DFT results

At the r2SCAN meta-GGA level, Co1 Se4 V2 [C2/m, monoclinic] (remark: doubtful: the average over energy may be far from the value at the Fermi level itself, and can even change the other way) shows a density of states within about 0.4 eV of the Fermi level of 0.694 states/eV per atom. According to HSE06 hybrid DFT, alpha-calcium fluoride has a theoretical band gap of 9.35 eV. In the lab, it shows an optical gap of 11.11 eV (single crystal, synchrotron normal-incidence reflectance). According to r2SCAN meta-GGA, Ag4 Cu1 (100) [P4/nmm, tetragonal] (7.1 Å thin film) has a work function of 4.15 eV. According to r²SCAN+SOC, substitutional Li on the Zn site (LiZn) in Hf1 Ir2 Zn1 [Fm-3m, cubic] (1/8 substitution) (remark: doubtful) has a density of states within about 0.4 eV of the Fermi level of 0.165 states/eV per atom. According to r²SCAN+D3(BJ)-ATM, Al3 Ga2 Pt1 Sc3 (10-10) [P-62m, hexagonal] (17.3 Å thin film) has a work function of 3.76 eV. According to HSE06 hybrid DFT, Pb substituting for Al (site 2 of 4) in InGa3Al4P8 [R3m] (1 in 12) (remark: doubtful: the k-mesh, or the interpolation on it, may be too coarse) has a theoretical widest gap near the Fermi level of 0.674 eV, a net spin moment of the cell of 1 μB and a largest spin moment on one atom of 0.118 μB. According to HSE06 hybrid DFT, the (010) surface of PtGeSb [P21/c] (9.7 Å film) (remark: doubtful: it includes the strain energy of another functional's geometry) has a surface energy of 1.19 J/m2. At the LAK level, P3 Sr1 [C2/m, monoclinic] shows an onset of strong absorption (10 per μm) of 2.230 eV, a reflectance at 589 nm of 30.36 %, a refractive index at 589 nm of 3.408, an extinction coefficient at 589 nm of 0.380, a refractive index at 193 nm of 2.184 and an extinction coefficient at 193 nm of 2.143.